- Cu4MgCd3Bi4 [P-43m]: PET-OMAD-S (machine-learned potential) atomic volume 21.8 Å³ per atom
- Ga7P6Sb [R3m]: DFT (PBEsol) atomic volume 21.2 Å³ per atom
- Mn2CoGe [P4/mmm]: DFT (PBEsol) atomic volume 11.6 Å³ per atom
- SrSi2-type BaSi2: SG4 atomic volume 24.4 Å³ per atom [experimental value: BaSi2 (P-3m1): volume = 25.20 Å³/atom (diffraction)]